DFT results

At the r2SCAN level, monoclinic ordered Mg1.5Zn0.5OS (C2) (remark: doubtful) shows a mh* (harmonic average over directions) of 4.183 m_0.
At the PET-OMat-S (machine-learned potential) level, rock salt SrO (Fm-3m) shows an average volume per atom of 17.6 Å³/atom. Experimentally, it has a volume of 17.18 Å³/atom (diffraction).
According to r2SCAN, tetragonal VCuN (P4/nmm) (under an applied pressure of 12 GPa) has a near-Fermi-level density of states (DOS, window half-width ≈ 0.2 eV) of 0.508 states/eV per atom.
At the r2SCAN+D3(BJ) level, NaLi5O6 (Cm) shows an effective mass of electrons of 1.25 m_0.
At the PBE0 level, monoclinic Al6C3TeS2 (C2) (remark: doubtful) shows a computed band gap Eg of 1.28 eV.
According to PET-MAD-S 1.6+D3(BJ) (machine-learned potential), CH5NO2 (Pc) (at 2 GPa) (remark: without LO-TO splitting) has a highest Γ-point phonon frequency of 3282 1/cm.
At the PBEsol level, tetragonal TiPdIrAu (I-4m2) shows an elastic stiffness constant C13 of 193.4 GPa, an elastic stiffness constant C33 of 331.5 GPa, an elastic stiffness constant C44 of 127.5 GPa, a free-carrier plasma energy averaged over all directions of 4.401 eV, a basal-plane Drude plasma energy ħω_p of 3.875 eV and a bare c-axis plasma frequency ωp,c of 5.299 eV.
According to r2SCAN+D3(BJ), orthorhombic Li4CuAsBrCl (Imm2) has an effective mass of electrons of 0.58 m_0.
According to PBEsol, hexagonal Co6ZnGaPb4 (P6/mmm) has an average volume per atom of 16.8 Å³/atom.
At the TM level, tetragonal ZrNbBi (I4/mmm) shows an enthalpy of formation of -0.29 eV per atom.
According to r2SCAN, orthorhombic ordered Hf0.5Zr0.25Ti0.25N (Pmmm) has a unit-cell parameter a of 3.166 angstrom, a b lattice parameter of 4.487 angstrom, a lattice parameter c of 6.330 angstrom, a density of 10.20 g/cm³ and an average nearest-neighbor distance ⟨dNN⟩ of 2.212 angstrom.
At the r2SCAN+rVV10 level, rhombohedral PbSnTe2 (R3m) (-1.2% [1-100] uniaxial strain) shows an average volume per atom of 34.0 Å³/atom.
According to HSE06, delafossite CuGaO2 (+1.6% strain along the [0001] axis, no transverse cell relaxation) has a computed band gap Eg of 2.31 eV. In the lab, unstrained CuGaO2 (R-3m) shows a band gap of 2.55 eV (powder, optical absorption).
According to HSE06, tetragonal Sr2NiAuN (P4/mmm) has a computed band gap Eg of 0.00 eV.
According to PET-OMAD-S (machine-learned potential), monoclinic CdZn2SSe2 (Cm) has an average volume per atom of 23.0 Å³/atom.
According to PBEsol, Ti2TaRe3 (P3m1) has a basal-plane resistivity scaling figure of merit (ρ0λ) of 10.47 10⁻¹⁶ Ω m², a ρλ along the c-axis of 10.65 10⁻¹⁶ Ω m², a ν_VRH of 0.315, a polycrystalline longitudinal sound velocity of 5.188 km s⁻¹, a speed of sound (shear waves, polycrystal) of 2.698 km s⁻¹ and a Debye characteristic temperature from elastic data of 363.3 K.